DFT results

FeTeBr (R3m) by r²SCAN+rVV10 (remark: not the ground state; doubtful: it relaxed to a cell whose proportions differ from the given one's by over 8%) => net magnetization 1.24 μ_B/atom
Sn3VS4Te4 (C2) by MACE-MPA-0 (machine-learned potential) (remark: without LO-TO splitting) => maximum zone-center phonon frequency (no LO-TO splitting) 275 1/cm
Al5Cu3NiPt (P4mm) by MACE-MPA-0 (machine-learned potential) (remark: without LO-TO splitting) => maximum zone-center phonon frequency (no LO-TO splitting) 337 1/cm
quaternary Heusler SnCoRhMn by TPSS => net magnetization 1.26 μ_B/atom; vs experiment: saturation moment per atom 1.208 μB (5 K, SQUID magnetometry)